Calculated properties

rhombohedral nickel oxide (Ni$_5$O$_8$) (R$\bar{3}$m, rhombohedral) by r²SCAN+U → volume 10.2 Å³/atom
Cu5CdSn2Te4Se4 (P-42m), (101) surface by PBEsol → work function 4.95 eV
tetragonal Be$_2$SnSiP$_4$ (I$\bar{4}$, tetragonal) by r2SCAN → formation energy -0.35 eV/atom
tetragonal lithium rhodium oxide (LiRhO$_2$) (I4$_1$/amd, tetragonal) by r2SCAN → bulk modulus 159 GPa
orthorhombic mercury cadmium selenide (HgCd$_3$Se$_4$) (Pmn2$_1$, orthorhombic), temperature: 300 by r²SCAN+rVV10 → lattice thermal conductivity along c at 300 K by the Boltzmann equation in r2SCAN 1.23 W/(m K)
trigonal manganese aluminum nitride (Mn$_3$Al$_5$N$_8$) (P3m1, trigonal), (10$\bar{1}$0)-oriented surface by r2SCAN → surface energy 1.85 J/m2
orthorhombic Pd$_2$Ga intermetallic (Pnma, orthorhombic) by r2SCAN → volume 14.6 Å³/atom; vs experimental value: volume 14.54 Å³/atom (diffraction)
CsVN2 (C2/c) by r2SCAN → shear modulus 15 GPa, Young's modulus 39 GPa
monoclinic manganese iron silicide (MnFeSi$_2$) (P2$_1$, monoclinic) by r2SCAN → shear modulus 119 GPa, Young's modulus 295 GPa
monoclinic palladium gold oxide (Pd$_5$Au$_2$O$_8$) (P2$_1$/c, monoclinic), (110)-oriented surface by PBEsol → surface energy 1.01 J/m2
orthorhombic cadmium gallium fluoride (Cd$_2$GaF$_7$) (Pnma, orthorhombic), carriers: electrons by HSE06 with spin-orbit coupling where it matters, over all directions → mean electron effective mass 0.45 m_e
SrMg3GeN4 (P42/m) by r2SCAN → calculated band gap 2.63 eV
triclinic bismuth zirconium titanium oxide (Bi$_8$Zr$_3$Ti$_5$O$_{28}$) (P1, triclinic) by HSE06 → calculated band gap 4.06 eV
tetragonal sodium scandium silicide (NaScSi) (P4/nmm, tetragonal) by r2SCAN → density 2.05 g/cm³, cohesive energy 3.57 eV/atom
monoclinic lanthanum indium gallium oxide (La$_2$InGaO$_6$) (P2$_1$/c, monoclinic) by HSE06 → calculated least direct gap 4.91 eV, density 7.18 g/cm³, energy above competing phases 43 meV/atom
MgAg2SiTe4 (Pnma) by HSE06 → calculated band gap 1.28 eV
trigonal Cd$_4$AsI$_5$ (P3m1, trigonal) by HSE06 → calculated least direct gap 0.30 eV, calculated band gap with spin-orbit coupling 0.20 eV
trigonal niobium iodide (Nb$_3$I$_8$) (P3m1, trigonal) by r²SCAN+D4 → shear modulus 14 GPa, Young's modulus 35 GPa
Ge4SiO4TeSe5 (C2221) by r2SCAN → shear modulus 12 GPa, Young's modulus 26 GPa
tetragonal calcium lead selenide (CaPbSe$_2$) (I4$_1$/amd, tetragonal) by r²SCAN+rVV10 → density 6.11 g/cm³, energy above competing phases 17 meV/atom, cohesive energy 4.17 eV/atom
hexagonal zirconium nitride (ZrN) (P6$_3$/mmc, hexagonal) by r2SCAN → phonon-limited resistivity at 300 K 18.1 μΩ cm; vs experimental value: ZrN (cubic, Fm-3m): resistivity 20 μΩ cm (293 K)
orthorhombic K$_2$B$_2$S$_5$ (Pbcn, orthorhombic), temperature: 300 by r2SCAN → lattice thermal conductivity along c at 300 K by the Boltzmann equation in r2SCAN 0.46 W/(m K)
rhombohedral cesium rubidium tin oxide (CsRbSn$_2$O$_3$) (R$\bar{3}$m, rhombohedral) by r²SCAN+rVV10 → density 4.93 g/cm³, energy above competing phases 6 meV/atom, cohesive energy 4.06 eV/atom
tetragonal barium nickel phosphide (BaNi$_2$P$_8$) (I4/mmm, tetragonal) by r2SCAN → volume 19.2 Å³/atom